Calculated properties

Within r2SCAN+rVV10, C11H8Cl4N3ORe in No. 2 is found to have a Bader volume averaged over Re sites of 11.8 Å³, a Bader volume averaged over C sites of 10.0 Å³, a Bader volume averaged over O sites of 17.6 Å³, a Bader volume averaged over N sites of 11.7 Å³, a Bader volume averaged over H sites of 6.1 Å³ and a Bader volume averaged over Cl sites of 30.0 Å³. Within r2SCAN+rVV10, In4SnS7 in No. 7 is found to have a shear modulus of 12.2 GPa, a Young's modulus E of 31.6 GPa, a ν of 0.30, a calculated density of 4.03 g/cm³, a bulk modulus (K) of 25.8 GPa and an elastic anisotropy index Aᵁ of 0.79. Cs2CuPdO4 in No. 38 was studied in r2SCAN+U, where its D(EF) equals 0.67 per eV per atom. C7H6S5 in No. 2 was studied in DFT-HSE06, where its calculated Eg^dir equals 2.23 eV and its calculated fundamental gap including spin–orbit effects equals 2.10 eV. Within DFT-r2SCAN, Ti2Ni9Sb in No. 123 is found to have a C_abs/V of a small sphere in water (400–700 nm) of 10 μm²/μm³ and a C_abs/V of a small sphere in water (700–1350 nm) of 2.4 μm²/μm³. CaAuZnAl2 in Imm2 was studied in DFT-r2SCAN, where its C_abs/V of a small sphere in water (400–700 nm) equals 19 μm²/μm³ and its C_abs/V of a small sphere in water (700–1350 nm) equals 5.2 μm²/μm³. KPuP2S7 in No. 14 was studied in DFT-r2SCAN, where its mean atomic volume equals 24.9 Å3/atom. In the lab, it shows a volume of 24.21 Å³/atom (diffraction). Within DFT-r2SCAN, La2NiRh4Sb3 in No. 115 is found to have an on-site magnetic moment m_Ni of 0.75 μB. Ti4Te5S in C2/m was studied in DFT-r2SCAN, where its worst-axis resistivity scaling figure of merit ρ0 × λ equals 169 ×10⁻¹⁶ Ω m². SrTiNiP2 in No. 119 was studied in DFT-r2SCAN, where its Im ε_inter at ħω = 0.5 eV equals 16, its Im ε_inter at ħω = 0.75 eV equals 13, its Im ε_inter at ħω = 1 eV equals 11, its Im ε_inter at ħω = 1.25 eV equals 13, its Im ε_inter at ħω = 1.5 eV equals 16 and its Im ε_inter at ħω = 2 eV equals 11. Within DFT-HSE06, Na3Sm2YS6 in No. 12 (remark: 4f levels left out) is found to have a calculated band gap of 3.16 eV. La2Pt4GeP3 in No. 115 was studied in DFT-r2SCAN, where its Im ε_inter at ħω = 0.5 eV equals 34, its Im ε_inter at ħω = 0.75 eV equals 29, its Im ε_inter at ħω = 1 eV equals 22, its Im ε_inter at ħω = 1.25 eV equals 18, its Im ε_inter at ħω = 1.5 eV equals 14 and its Im ε_inter at ħω = 2 eV equals 14. Within DFT-r2SCAN, Y3MgC4 in No. 71 is found to have a formation enthalpy of -0.34 eV/atom. Within r2SCAN+rVV10 shifted to the HSE06 gap, Fr2LiBr3 in No. 63 is found to have a long-wavelength limit of the optical refractive index n∞ of 1.73, an electronic dielectric constant of 3.00, an optical constant n at 589 nm of 1.76, a birefringence Δn at long wavelengths of 0.009, a double refraction for 589 nm light of 0.010 and a νd of 38. Within DFT-r2SCAN, Hf3FeB7 in No. 63 is found to have an orbital-resolved DOS at EF for Hf 5d (eV⁻¹ per Hf atom) of 0.40, an orbital-resolved DOS at EF for Fe 3d (eV⁻¹ per Fe atom) of 1.08 and an orbital-resolved DOS at EF for B 2p (eV⁻¹ per B atom) of 0.090. Within DFT-r2SCAN, Ba3(CN2)2 in No. 71 (remark: metallic, and in good metals electrons carry most of the heat) is found to have a ratio of bulk to shear moduli (K/G) of 1.62, a longitudinal elastic wave velocity (vl) of 4.04 km s⁻¹, a shear sound velocity of 2.35 km s⁻¹, an average sound velocity of 2.61 km s⁻¹, a characteristic Debye temperature Θ of 291 K and a minimum phonon thermal conductivity of 0.68 W/mK.